Computed values

[PET-OMat-S (machine-learned potential)] Ge₄Bi₃SbTe₁₀ (space group Pm): highest zone-center phonon frequency of the computed cell = 169.9 cm-1, Ge₂Sb₂Te₅–Ge₂Bi₂Te₅ mixing energy (Cm endmembers as reference) = 0.788 meV per atom
[GGA-PBEsol] M'-yttrium tantalate (space group P2/c), nitrogen at the oxygen position (N_O) (3-fold site), substitution level 1/16 (remark: doubtful): largest single-site spin moment (m_max) = 0.475 μB
[HSEsol] InGaAs₂(100) (space group Pmn2₁), slab thickness = 8.3 Å: computed smallest valence-to-conduction band gap at the same k-point = 1.677 eV; vs experiment: Ga0.5In0.5As (alloy, F-43m): band gap = 0.72 eV (polycrystal, 300 K, direct, n = 5e16 to 2.5e18 cm-3, photoconductivity)
[r²SCAN] Hf₂Au, (110)-oriented film, roughly 9 Å in thickness, outermost Au sites occupied by Cu: workfunction = 3.8 eV
[GGA-PBE] TaCu(101̄0) (space group R3̄m), slab thickness = 6.4 Å: density of electronic states g(E) within roughly 0.2 eV on either side of the Fermi level = 0.954 states/eV per atom
[MACE-MPA-0 (machine-learned potential)] Sr₂HfSnO₆(100) (space group I4/m), slab thickness = 5.8 Å: specific surface energy = 1.0 J/m2
[MS2] SrPd₂Ge₂ (space group I4/mmm), arsenic at the germanium position (As_Ge), 25% As doping: density of electronic states g(E) within roughly 0.4 eV on either side of the Fermi level = 0.521 states/eV per atom
[LDA] θ-aluminum oxide(100), slab thickness = 17.4 Å: E_vac − E_VBM = 7.0 eV
[r²SCAN] HfGe₅N₈ (space group I4̄), neutral vacancy on the nitrogen sublattice (V_N) (next to 3 Ge), 28-atom host supercell, chemical potentials taken from the elemental phases (remark: doubtful: it includes the strain energy of another functional's geometry): formation energy = 2.7 eV
[GGA-PBE] HfZr₂Sn₃N₈ (space group C2/m): Hf₃Sn₃N₈–Zr₃Sn₃N₈ mixing energy (R3̄m endmembers as reference) = 1.328 meV per atom
[GGA-PBEsol] ScGaN₂ (space group C2/m): mean electronic dielectric constant ε∞ = 8.983, directionally averaged long-wavelength refractive index = 2.997
[GGA-PBE] rock-salt hafnium carbide(110) (space group Fm3̄m), slab thickness = 8.1 Å (remark: doubtful: it includes the strain energy of another functional's geometry): specific surface energy = 3.7 J/m2; vs experiment: HfC (phase not stated): mean surface energy = 2.13 J/m² (1723 K, multiphase equilibrium)
[MS2] FeNiAs₄ (space group R3̄m), silicon at the arsenic position (Si_As) (4-fold site), substitution level 1/16 (remark: doubtful: it includes the strain energy of another functional's geometry): energy of substitution = 0.1 eV
[r²SCAN] CrCo3S4Br4, sheet (remark: doubtful: it includes the strain energy of another functional's geometry): mixing energy relative to isostructural CrSBr and CoSBr sheets = 25.50 meV per atom
[r²SCAN] HgMg₄ZnS₄Se₂ (space group Cm), iodine at the sulfur position (I_S) (site 1 of 4), substitution level 1/8: energy of substitution = 2.1 eV
[GGA-PBE] MgZn₃O₄(112̄0) (space group P3m1), slab thickness = 8.1 Å: computed smallest valence-to-conduction band gap at the same k-point = 1.694 eV; vs experiment: Mg0.25Zn0.75O (alloy, wurtzite, P63mc): band gap = 3.8 eV (film, 300 K, optical absorption)